Simulation summary

At the HSE03 level, the (100) surface of MgZn2SSe2 in I-4m2 (9.9 Å film) shows a calculated electronic band gap of 3.0 eV. At the PBEsol level, the (110) Nb2WMo surface in F-43m, #216 (6.8 Å slab) shows a calculated electronic band gap of 0.0 eV. At the HSE06 level, the (100) Mg6AuGa surface in I4/mmm, #139 (9.8 Å slab) shows a calculated electronic band gap of 0.0 eV. At the r²SCAN level, the (111) surface of Ti3In in Pm-3m (11.9 Å film) shows a calculated electronic band gap of 0.0 eV. At the sX-LDA level, the (10-10) facet of potassium bismuth sulfide (KBiS2) in P-3m1, #164 (14.0 Å slab) shows a calculated electronic band gap of 1.9 eV. Experimentally, bulk KBiS2 (R-3m) has a band gap of 1.55 eV (powder, diffuse reflectance). At the HSE06+D3(BJ) level, RbVOI4 in C2/m, #12 shows a calculated electronic band gap of 0.0 eV. At the r²SCAN level, RbTe in P-62m shows a calculated electronic band gap of 0.7 eV. At the HSE06 level, the (010) Ba8Au2P surface in C2/m, #12 (9.9 Å slab) shows a calculated electronic band gap of 0.0 eV. At the HSE06 level, the (11-20) MgZn3Se3Te surface in R3m, #160 (8.2 Å slab) shows a calculated electronic band gap of 2.8 eV. At the GAM level, calcium iridate (CaIrO3) in Cmcm, #63 shows a calculated electronic band gap of 0.0 eV. Measurements on it find a band gap of 0.34 eV (post-perovskite, resistivity). According to HSE06, the (110) V2Pd3 surface in I4/mmm, #139 (5.7 Å slab) has a calculated electronic band gap of 0.0 eV. At the LDA level, the (110) Nb2IrPd surface in P4/mmm, #123 (6.0 Å slab) shows a calculated electronic band gap of 0.0 eV.